First-principles data

## Zr₂HfO₆ (zirconium hafnium oxide) in I4/mmm
HSE06@PBE results
calculated minimum vertical band gap: 5.545 eV

## BiIr₂NbS₈ (bismuth iridium niobium sulfide) in Pmn2₁
r2SCAN+D3(BJ) results
calculated minimum vertical band gap: 0.401 eV

## WMo₃S₈ (tungsten molybdenum sulfide) in P6̄m2, under biaxial strain of +2% in the (0001) plane, other dimensions fixed
HSE06@PBE results
calculated minimum vertical band gap: 1.887 eV

## In₂Ga₃Sb₅ (indium gallium antimonide) in Imm2
DFT-r2SCAN results
remark: doubtful: the gap is so narrow that the bands may be crossed or inverted
calculated minimum vertical band gap: 0.090 eV
experiment: Ga0.6In0.4Sb (alloy, F-43m): band gap = 0.4 eV (polycrystal, 300 K, electrical and optical)

## Cu₂PbZrS₄ (copper lead zirconium sulfide) in Pm
DFT-PBE results
calculated minimum vertical band gap: 0.460 eV

## Sn₄S₅Se₃ in P3m1
PBEsol+D3(BJ) results
calculated minimum vertical band gap: 0.872 eV
experiment: SnS1.25Se0.75 (alloy, P-3m1): optical gap = 1.71 eV (300 K, piezoreflectance)

## Zr₃GeO₈ in C2/m
LDA (VWN) results
calculated minimum vertical band gap: 2.172 eV

## InAlP₂ (indium aluminum phosphide) in P3m1
PW91 results
calculated minimum vertical band gap: 1.607 eV
experiment: Al0.5In0.5P (alloy, F-43m): smallest direct gap = 2.69 eV (film, 5 K)

## CaBe₂As₂ (calcium beryllium arsenide) in P3̄m1, ε_[0001] = +2%, uniaxial
HSE06@PBE results
calculated minimum vertical band gap: 1.978 eV

## Zr3Si3N8 in P-6, on the lattice of Ge3Si3N8
DFT-PBEsol results
calculated minimum vertical band gap: 1.059 eV

## wurtzite aluminium phosphide
GW (G₀W₀@PBE) results
calculated minimum vertical band gap: 3.366 eV
experiment: AlP (zincblende, F-43m): smallest direct gap = 3.62 eV (300 K, excitonic gap, photoluminescence)

## Ge₂STe in Cm
GW (G₀W₀@PBE) results
calculated minimum vertical band gap: 0.894 eV

## yttrium orthoaluminate in P6₃/mmc, fixed YScO₃ cell
DFT-PBE results
calculated minimum vertical band gap: 2.970 eV

## CdZnSn₂O₆ (cadmium zinc tin oxide) in R3, shear strain of +4.5% between the [112̄0] and [0001] directions
DFT-PBE results
calculated minimum vertical band gap: 1.177 eV

## Ga₄PAs₃ in Pmm2
SCAN results
calculated minimum vertical band gap: 0.997 eV
experiment: Ga4PAs3 (alloy, F-43m): band gap = 1.72 eV (film, photoluminescence)

## α-cristobalite silicon dioxide
DFT-PBEsol results
calculated minimum vertical band gap: 5.551 eV
experiment: SiO2 (P42/mnm): optical gap = 8.75 eV (single crystal, 290 K, optical absorption threshold)